DFT results

formula	symmetry	functional	result	measured
MnLiSiO$_4$	Cmcm, #63	r²SCAN+U	average volume per atom 9.8 Å^3/atom	-
Th4CN3	Pm-3m	r2SCAN meta-GGA	E$_f$ -1.41 eV/atom	-
Be$_3$H$_4$Cl$_2$	C2, #5	HSE06 hybrid DFT	magnetic moment 0.00 μB/atom	-
CsMn(CN)3	Fm-3m	r2SCAN meta-GGA	average volume per atom 18.5 Å^3/atom	volume 18.64 Å³/atom (293 K, diffraction)
MnCrF6	P2/m	r²SCAN+U	calculated smallest valence-to-conduction band separation at the same k-point 0.84 eV	-
MgSiF$_6$	Fm-3m, #225	DFT (PBE)	theoretical density 2.70 g/cm³; energy relative to the most stable decomposition products -15 meV atom⁻¹; E$_{coh}$ per atom 4.93 eV/atom	-
antifluorite Na$_2$S	-	HSE06 hybrid DFT	calculated smallest valence-to-conduction band separation at the same k-point 3.53 eV	-
Ag$_3$TlO$_3$	P2/c, #13	r2SCAN meta-GGA	magnetic moment 0.00 μB/atom	-